SnSSe (space group P3m1), +2.4% biaxial strain in the (0001) plane; DFT (LDA); computed bandgap: 0.47 eV [experiment: SnSSe (alloy, P-3m1): band gap 1.59 eV (nanostructure, diffuse reflectance)]